Simulation summary

We ran MACE-MPA-0 (machine-learned potential) on Zr2RuGe2 (P4/mbm) ([110] axis strained uniaxially by -1%) (remark: doubtful: it relaxed to a cell whose proportions differ from the given one's by over 8%) and found that its volume per atom is 17.4 Å^3/atom.

We ran r2SCAN+D3(BJ) on C4Br4S3 (P-1) and found that its volume per atom is 22.9 Å^3/atom.

We ran HSE06+D3 on CO2 (carbon dioxide) (Pbcn) (2 GPa) and found that its volume per atom is 13.1 Å^3/atom. As measured, CO2 (Pa-3) at ambient pressure has a volume of 14.82 Å³/atom (150 K, diffraction).

When Fe4NiGa2 (R-3m) (ε_biax = +0.75% in the (0001) plane) is calculated with PBEsol, the volume per atom is 11.7 Å^3/atom.